In experiments on CuGaS2 (I-42d), the volume is 18.72 Å³/atom (diffraction). PBEsol, at 300 K with vibrations, on the crystal relaxed again in that gives chalcopyrite copper gallium sulfide a volume of 18 Å³/atom.
G0W0 from PBE gives Na₂CdGe₂S₆ (space group Cc) (structure from r2SCAN relaxation) a calculated least direct gap of 3.77 eV.
In the lab, BiB3O6 (C2) shows a bulk modulus of 38 GPa (high-pressure powder XRD). HSE06 gives alpha-bismuth triborate (space group C2) a bulk modulus of 52 GPa.
Experiment gives Fe2MnSi (Fm-3m) a = 5.671 Å (experiment). revPBE+D3 gives Fe₂MnSi (space group Fm-3m) a lattice constant a of 5.522 Å.
Measurements on Ag2GeS3 (Cmc21) find a band gap of 1.98 eV (optical absorption edge). r²SCAN with independent particles and HSE06's gap, where absorption reaches 1 per μm predicts that Ag2GeS3 (space group Cmc21) (on the r2SCAN structure) (remark: by direct transitions alone, 0.19 eV above the indirect gap) has a calculated optical gap of 1.82 eV.
In the lab, CsNO3 (P31) shows a formation enthalpy of -494.2 kJ/mol (II, 298 K). PBE gives CsNO₃ (cesium nitrate) (space group P3₁) a formation energy of -1.0 eV/atom.
Experiment gives TiMn2 (P63/mmc) a = 4.833, c = 7.938 Å (diffraction). PBE+D3 gives TiMn2 (space group P63/mmc) a lattice constant a of 4.687 Å and a lattice constant c of 7.741 Å.
Measurements on AgGaS2 (I-42d) find an electronic permittivity of 5.7 (optical reflectivity). r²SCAN with independent particles and HSE06's gap gives chalcopyrite silver thiogallate (space group I-42d) (structure from r2SCAN relaxation) an electronic permittivity of 5.89.
Experimentally, Tl6SI4 (P4/mnc) has a = 9.176, c = 9.588 Å (293 K, diffraction). RPBE gives Tl₆SI₄ (space group P4/mnc) (remark: it relaxed far from the starting structure) a lattice constant a of 10.271 Å and a lattice constant c of 10.399 Å.
r2SCAN gives HgCdSBr (space group Cmmm) a formation energy of -0.4 eV/atom.
When SrO2 (I4/mmm) is measured, the volume is 13.76 Å³/atom (diffraction). vdW-DF2 gives SrO₂ (strontium peroxide) (space group I4/mmm) a volume of 15 Å³/atom.
When EuCdGeSe4 (Ama2) is measured, the band gap is 2.25 eV. PBE0 predicts that EuCdGeSe₄ (space group Ama2) has a calculated band gap of 2.6 eV.